r2SCAN+rVV10 gives TlC6OF5 (P-1) a distance to the next valence band of 0.06 eV. r²SCAN gives Ba2SrWO6 (#225) a mean electron mass of 0.82 electron masses. HSE06 predicts that Co(O2)F2 (P2/c) has a calculated band gap of 4.39 eV. r²SCAN predicts that Am3TaO7 (#63) has an electrons per atom (filled shells, Am 6d) of 1.1, a band centre from the valence band top (filled shells, Am 6d) of -5.07 eV, an electrons per atom (filled shells, Am 5f) of 6.3, a band centre from the valence band top (filled shells, Am 5f) of -1.09 eV, an electrons per atom (filled shells, Ta 5d) of 2.3 and a band centre from the valence band top (filled shells, Ta 5d) of -6.16 eV. r²SCAN predicts that Ba5Si2N6 (#19) has a volume of 18.9 Å³ per atom. Experiment gives Ba5Si2N6 (P212121) a volume of 18.66 Å³/atom (diffraction). r2SCAN+rVV10 shifted to the HSE06 gap predicts that Rb2TcI6 (#225) has a direct absorption at 589 nm of 2.9 per μm and an efficiency of an ideal solar cell 0.5 μm thick by direct absorption of 19.5 %. r²SCAN gives Ca2Zn2Ga (#71) a volume of 22.3 Å³ per atom. r²SCAN gives Ca2IrSn2 (C2/m) a mean Bader basin volume (Ca) of 14.9 Å³, a mean Bader basin volume (Ir) of 31.1 Å³ and a mean Bader basin volume (Sn) of 33.1 Å³.